First-principles data

PbCdSSe in P-6m2, hexagonal | PBEsol+U | volume 24.1 Å³/atom
vanadium diantimonide in I4/mcm, tetragonal | r2SCAN | volume 20.0 Å³/atom [experiment: volume 20.18 Å³/atom (293 K, diffraction)]
LuYH4 in P4/nmm, tetragonal, superlattice period 2 + 2 | MACE-MPA-0 (machine-learned potential) | volume 11.2 Å³/atom
thorium nitride iodide in P4/nmm, tetragonal | rVV10 | volume 26.6 Å³/atom
La3PS2 in Immm, orthorhombic | MS1 | volume 26.2 Å³/atom
ZrHfCS in R3m, rhombohedral | GAM | volume 15.1 Å³/atom
PbMgCd2TeSSe2 in P1 | r2SCAN | volume 30.1 Å³/atom
ScAs3S6 in R3m, rhombohedral | rVV10 | volume 21.3 Å³/atom
In2SnSTe2 in P3m1 | HSE06 | volume 29.3 Å³/atom
yttrium dicarbide in C2/m, monoclinic | PBEsol | volume 12.8 Å³/atom [experiment: YC2 (I4/mmm): volume 13.95 Å³/atom (diffraction)]
Al2Ru in Cmcm, orthorhombic | PBEsol | volume 13.7 Å³/atom
TiNi2In in Fm-3m | optB88-vdW | volume 14.3 Å³/atom
ordered PtIn0.25Ga0.75Ge in P-43m, cubic | mBEEF | volume 17.7 Å³/atom
ordered In0.4Ga0.6P0.8Sb0.2 in R3m, rhombohedral | r2SCAN+D3(BJ)-ATM | volume 23.9 Å³/atom
ReMoTiS6 in Cm, monoclinic | rVV10 | volume 18.5 Å³/atom
cubic Laves phase Co2La | vdW-DF-C09 | volume 15.2 Å³/atom
Hg2Mg2CsAs3 in Pmmm, orthorhombic | PET-OMAD-S+D3(BJ) (machine-learned potential) | volume 24.5 Å³/atom
Au2Sb in Fm-3m, cubic | BEEF-vdW | volume 24.6 Å³/atom
ordered Mg0.4Cd0.6Te in I-4m2, tetragonal | PET-OMat-S (machine-learned potential) | volume 35.6 Å³/atom
AlGa2Tl2As5 in I-4m2, tetragonal | HSE06 | volume 25.7 Å³/atom
magnesium gallate in Cmcm, orthorhombic | SevenNet-0 (machine-learned potential) | volume 9.7 Å³/atom
AgPtMg2 in Fm-3m, cubic | EAM (force field) | volume 18.5 Å³/atom
Ge5Sn3 in P-4m2 | GFN1-xTB (tight binding) | volume 27.5 Å³/atom
Tl2MgTe4 in R-3m, rhombohedral | r2SCAN+D3(BJ) | volume 35.2 Å³/atom